HfSnN₂F₂ (space group P4̄m2)
functional: HSE06
calculated E_gap: 2.9 eV

ScYN₂ (space group P2/m)
functional: PBEsol
min. optical phonon freq. at Γ (imag. as negative): 122.5 cm^-1

B₄SbAs₃ (space group P4̄3m)
functional: PBEsol
calculated E_gap: 0.9 eV

2H-SiGe, (112̄0) in-plane biaxial strain of +2.4%
functional: PBEsol
volume per atom: 22 A^3/atom

GeSiCSn (space group Cm), at 10 GPa
functional: PET-MAD-S 1.6 (machine-learned potential)
volume per atom: 16 A^3/atom

VNbO₄ (space group Cmmm), (001) in-plane biaxial strain of -0.5%
functional: PBE
DOS within ~0.2 eV of E_F: 0.612 states/eV per atom
spin polarization P close to the Fermi level: 86.32 %
largest on-site spin moment: 1.589 Bohr magnetons
energy difference ΔE with respect to the unstrained lattice: 0.736 meV atom⁻¹
mean biaxial stress (tension positive): -1.682 GPa

CoNiO2 (space group R-3m), -2.4% biaxial strain in the (11-20) plane
functional: SevenNet-l3i5 (machine-learned potential)
remark: doubtful: it relaxed to a cell whose proportions differ from the given one's by over 8%
volume per atom: 10 A^3/atom

ZrSiC2 (space group P3m1), on the lattice of TiSiC2
functional: r²SCAN
remark: doubtful: the gap is so narrow that the bands may be crossed or inverted
calculated E_gap: 0.1 eV

AgCd (space group P4/mmm)
functional: PBE
Debye temperature from elastic constants: 155.2 K

GaIn (space group R3̄m)
functional: PBEsol
heat of formation: 0.0 eV per atom

Hf₂Nb (space group P3̄m1)
functional: PBEsol
heat of formation: 0.2 eV per atom

Hg₂PbP₂ (space group P4̄m2), at 3 GPa
functional: PBE
volume per atom: 23 A^3/atom

CdZnSnO4 (space group Pmc21)
functional: r2SCAN+rVV10
calculated minimum direct band gap: 1.341 eV

MoFeB₂ (space group Pmc2₁)
functional: PBEsol
lattice parameter a: 2.975 angstrom
unit cell dimension b: 4.327 angstrom
lattice constant c: 5.669 angstrom
mass density: 7.894 g/cc
mean nearest-neighbour distance: 1.987 angstrom
shortest center-to-vertex distance in the Mo coordination polyhedron: 2.254 angstrom

RbBiRu2O6 (space group P4/mmm)
functional: PBE
volume per atom: 13 A^3/atom

ZnNiB (space group Pmn2₁)
functional: SevenNet-l3i5 (machine-learned potential)
bulk modulus: 184 GPa

Zr2GeSiO8 (space group P3), +1.5% uniaxial strain along [11-20]
functional: PBEsol
lattice parameter a: 5.862 angstrom
lattice constant c: 9.635 angstrom
mass density: 2.358 g/cc
mean nearest-neighbour distance: 1.728 angstrom
shortest center-to-vertex distance in the Ge coordination polyhedron: 1.741 angstrom
longest Ge–neighbour distance in the first coordination sphere: 1.741 angstrom

Y3In2N5 (space group R-3m)
functional: AM05
directionally averaged hole effective mass (harmonic mean): 0.593 m_e

TiW₃CN₃ (space group P3m1)
functional: PBEsol
heat of formation: -0.6 eV per atom

boron phosphide (space group P6₃/mmc)
functional: optB88-vdW
C44: 6.80 GPa
Poisson's ratio from the Hill-averaged bulk and shear moduli: 0.227
experimental value: BP (F-43m): Poisson's ratio = 0.15 (polycrystal, derived from nanoindentation modulus and X-ray bulk modulus)

lithium iron nitride (space group Ibam)
functional: RPBE
net spin moment: 0.2 μ_B/atom

InGaO3 (space group P63/mmc), -0.8% biaxial strain in the (0001) plane
functional: r²SCAN
volume per atom: 11 A^3/atom
experimental value: unstrained InGaO3 (P63/mmc): volume = 11.42 Å³/atom (diffraction)

Co₃Ag₂Cu (space group P3m1), (0001) in-plane biaxial strain of +1.6%
functional: EAM (force field)
energy difference ΔE with respect to the unstrained lattice: 4.932 meV atom⁻¹
mean biaxial stress (tension positive): 3.552 GPa

BaTiS3 (space group R3m)
functional: PBE
bulk modulus: 55 GPa
experimental value: BaTiS3 (P63/mmc): bulk modulus = 55.4 GPa (powder, synchrotron XRD in a diamond anvil cell)